| formula | space group | system | method | remark | result | measured |
|---|---|---|---|---|---|---|
| Hg₂SO₄ | P2/c | - | PBE0 | - | lattice constant a 6.277 Å; b lattice parameter 4.615 Å; lattice parameter c 8.542 Å; lattice angle β 92.99 deg | a = 6.277, b = 4.429, c = 8.36 Å (single crystal, 295 K, single-crystal X-ray diffraction, on the paper's own axes) |
| half-Heusler TiNiSb | - | - | LAK | - | lattice constant a 6.004 Å | a = 5.872 Å (diffraction) |
| scheelite CaWO₄ | - | geometry: r2SCAN-rVV10 | r2SCAN | - | high-frequency relative permittivity 3.65 | electronic permittivity = 3.65 (scheelite, in the basal plane) |
| W | - | - | MS2 | - | V/N 15.6 A^3/atom | volume = 15.85 Å³/atom (diffraction) |
| B2 ScIr | - | - | PBE+D3 | - | V/N 16.2 A^3/atom | volume = 16.48 Å³/atom (diffraction) |
| C | Fd3̄m | - | B3LYP | - | static relative permittivity 5.5 | static permittivity = 5.68 (diamond) |
| Mg₁₀Si₃O₁₄(OH)₄ | Pnn2 | - | r2SCAN+rVV10 | - | formation enthalpy -2.75 eV per atom | Mg10Si3O14(OH)4 (superhydrous B, Pnnm): formation enthalpy = -9328 kJ/mol, or -2.762 eV/atom (298 K, drop-solution calorimetry) |
| BaGa₄Se₇ | Pc | - | BLYP | - | lattice constant a 7.936 Å; b lattice parameter 6.866 Å; lattice parameter c 15.518 Å; lattice angle β 120.73 deg | a = 7.625, b = 6.511, c = 14.702 Å (X-ray diffraction, on the paper's own axes) |
| CeB₆ | Pm3̄m | - | vdW-DF3-opt2 | - | lattice constant a 4.102 Å | a = 4.129 Å (cubic) |
| defect stannite HgIn₂Te₄ | - | - | AM05 | - | computed band-gap energy 0.46 eV | band gap = 0.9 eV (defect stannite, single crystal, 300 K, direct, E perpendicular to c, electroreflectance) |
| InAs | - | - | BEEF-vdW | - | bulk elastic modulus 45 GPa | bulk modulus = 58 GPa (300 K) |
| alpha-Bi₂Mo₃O₁₂ | - | - | revPBE | of the electrons alone, at long wavelengths | refractive index n 1.83; Δn 0.103 | - |
| Cs₃Cu₂I₅ | Pnma | geometry: r2SCAN-rVV10 | B3LYP | - | computed min. direct gap 4.20 eV | band gap = 3.8 eV (single crystal) |
| rock-salt ZrC | Fm-3m | - | rVV10 | - | computed band-gap energy 0.00 eV | - |
| K₂ZnSn₂Se₆ | P4/ncc | - | SCAN | - | V/N 30.3 A^3/atom | volume = 29.55 Å³/atom (293 K, diffraction) |
| calomel (HgCl) | - | - | r2SCAN+rVV10 | the highest of several in any direction | νLO(Γ) 275 1/cm | - |